Crystal & Space group & Case & Functional & Remark & Result & observed \\
\hline
AlIn$_5$P$_5$Sb & P3m1 & - & r2SCAN meta-GGA & - & cell volume per atom 26.2 Å3/atom & - \\
B$_4$NP$_2$As & P3m1 & - & r2SCAN meta-GGA & - & calculated E$_g$^dir 0.235 eV & - \\
ZrTiPt2Si2 & P-4m2 & - & RPA@r2SCAN & - & E$_f$ -0.95 eV per atom & - \\
InYb & Pm-3m & - & TPSS & doubtful & N(E) within ~0.2 eV of E$_F$ 0.445 states/eV per atom & - \\
Co$_3$Fe$_2$Mn$_5$ & P4/mmm & (100)-plane biaxial strain: -1% & SevenNet-l3i5 (machine-learned potential) & - & cell volume per atom 10.5 Å3/atom & - \\
Ba2GaSbO6 & Fm-3m & - & DFT (PBEsol) & - & cell volume per atom 13.0 Å3/atom & - \\
SnReS4 & P2/m & - & rev-vdW-DF2 & - & E$_f$ -0.41 eV per atom & - \\
InNaO$_2$ & I-42d & - & r2SCAN meta-GGA & - & calculated electronic band gap 1.92 eV & InNaO2 (R-3m): band gap 3.9 eV (powder) \\
ordered Zr$_{0.5}$Ti$_{0.5}$O$_2$ & P2/c & (010)-plane biaxial strain: -2% & DFT (PBEsol) & - & cell volume per atom 10.3 Å3/atom & - \\
SnPdAgAu & Ama2 & - & r2SCAN meta-GGA & - & volumetric mass density 12.33 g/cc; avg. NN distance r$_{NN}$ 2.847 Å; lattice parameter a 4.743 Å; b-axis lattice constant 10.26 Å; c 5.866 Å; ⟨d$_{NN}$⟩ (Ag site, 12-fold coordination) 2.935 Å & - \\
C$_3$H$_5$NS$_2$ & P-1 & P = 4.5 GPa & r2SCAN+D3(BJ) & - & cell volume per atom 9.1 Å3/atom & C3H5NS2 (P-1) at ambient pressure: volume 11.34 Å³/atom (120 K, diffraction) \\
Pt$_3$Zr$_2$Mg$_2$ & R-3m & - & DFT (PBEsol) & - & N(E) within ~0.2 eV of E$_F$ 0.527 states/eV per atom & - \\